DFT results

When AuAl (P21/m) is calculated with GGA-PBE, the volume per atom is 17.7 Å³/atom.
We ran GGA-PBEsol on TaNbC2 (P4/mmm) and found that its volume per atom is 11.0 Å³/atom.
When GaAlGeO5 (Pc) is calculated with MACE-MPA-0 (machine-learned potential), the volume per atom is 12.3 Å³/atom.
When InS (indium monosulfide) (Pnnm) is calculated with GGA-PBE, the volume per atom is 26.1 Å³/atom. In experiments on InS (Pnnm), the volume is 23.29 Å³/atom (diffraction).
When cubic antiperovskite Ba3NAs is calculated with r2SCAN meta-GGA, the volume per atom is 31.7 Å³/atom.
We ran GGA-PBEsol on w-indium nitride and found that its volume per atom is 15.4 Å³/atom. Experimentally, InN (P63mc) has a volume of 15.39 Å³/atom (diffraction).
When Hf2ZrS6 (R-3) is calculated with PBE+D3(BJ), the volume per atom is 21.6 Å³/atom.
We ran PW91 on Hf4AuZn (C2/m) and found that its volume per atom is 20.2 Å³/atom.
When SiSn (P-6m2) is calculated with r2SCAN meta-GGA, the volume per atom is 27.1 Å³/atom.
When Ni4TiSiO8 (F-43m) is calculated with CHGNet 0.3.0 (machine-learned potential), the volume per atom is 10.2 Å³/atom.
When NaTaO3 (sodium tantalate) (R-3) is calculated with MACE-MPA-0 (machine-learned potential), the volume per atom is 13.4 Å³/atom. In the lab, NaTaO3 (Pnma) shows a volume of 11.74 Å³/atom (diffraction).
We ran PET-MAD-S 1.6 (machine-learned potential) on NaLiGa2Te4 (I-4) and found that its volume per atom is 32.2 Å³/atom.